Computed values

## Pd5K10Cl24 (space group P4/mmm)
HSEsol results
heat of formation: -1.42 eV/atom

## KLaC2O6 (space group Pmc2_1)
DFT-PBE results
heat of formation: -2.15 eV/atom

## NaCs2P7 (space group P1)
DFT (r2SCAN) results
theoretical bandgap energy: 2.29 eV

## SrBiO2Cl (space group I4mm)
hybrid DFT (HSE06) results
theoretical bandgap energy: 3.11 eV
expt.: SrBiO2Cl (Cmcm): band gap = 3.5 eV (powder)